DFT results

DFT (r2SCAN) gives Sr₂Ca₂NiCo₃ in Pmm2, no. 25 ((1+1) SL) a magnetic moment per atom of 0.5 μ_B/atom.

r2SCAN+D3(BJ) predicts that an ultrathin sheet of Co₂AsTe₂ (parallel-stacked bilayer, Te on top of Co) has a density of electronic states g(E) within roughly 0.2 eV on either side of the Fermi level of 0.458 states/eV per atom and an interlayer binding energy of the bilayer of 0.452 J m-2.

optPBE-vdW gives MoWBC₂ in Pmm2, no. 25 ((2+2) SL) a volume of 10 Å^3/atom.

DFT (r2SCAN) predicts that ordered Hf₀.₅Ti₀.₅Ge₂ in Amm2, no. 38 has a formation energy of -0.4 eV atom⁻¹.

DFT (PBEsol) gives Mg2Zn2SSe3 in P-421m (2 + 2 superlattice) a volume of 23 Å^3/atom.

hybrid DFT (HSE06) gives Ba2AgIrS4 in Amm2 (2 + 2 superlattice) a density of electronic states g(E) within roughly 0.4 eV on either side of the Fermi level of 0.221 states/eV per atom.

Measurements on PtAl2 (Fm-3m) find a volume of 17.20 Å³/atom (diffraction). MACE-MPA-0 (machine-learned potential) predicts that CaF2-type platinum dialuminide has a volume of 17 Å^3/atom.

DFT (r2SCAN) gives ordered Cd₀.₅Hg₀.₅S in P4/mmm, no. 123 ((3+3) SL) a volume of 21 Å^3/atom.

DFT-LDA predicts that CuRuAl₂ in P4/mmm, no. 123 ((2+2) SL) has a density of electronic states g(E) within roughly 0.4 eV on either side of the Fermi level of 0.394 states/eV per atom.

r2SCAN+rVV10 gives MoWIrCo in P4/mmm, no. 123 ((1+1) SL) a density of electronic states g(E) within roughly 0.4 eV on either side of the Fermi level of 0.587 states/eV per atom.

DFT (r2SCAN) predicts that VWB2 in Imm2 has a calculated VBM–CBM gap of 0.0 eV.

r2SCAN+D4 predicts that ordered AlSb₀.₅As₀.₅ in Cmmm, no. 65 ((3+3) SL) has a formation energy of -0.3 eV atom⁻¹.